First-principles data

Experimentally, Na2Se (Fm-3m) has a = 6.823 Å (antifluorite). At the rev-vdW-DF2 level, antifluorite Na2Se shows an a-axis lattice constant of 6.803 Å.

Experimentally, Cs2CdSn3Se8 (P212121) has a = 7.934, b = 12.734, c = 18.539 Å (293 K, diffraction, on the paper's own axes). According to r2SCAN+D3, Cs2CdSn3Se8 (P212121) has an a-axis lattice constant of 7.980 Å, a b lattice parameter of 12.746 Å and a lattice parameter c of 18.593 Å.

As measured, NdB6 (Pm-3m) has a = 4.127 Å (CaB6 type). At the DFT-PBEsol level, NdB6 (Pm-3m) shows an a-axis lattice constant of 4.109 Å.

In the lab, Mo3Al (Pm-3n) shows a = 4.95 Å (A15). At the BLYP level, A15 Mo3Al (Pm-3n) shows an a-axis lattice constant of 5.026 Å.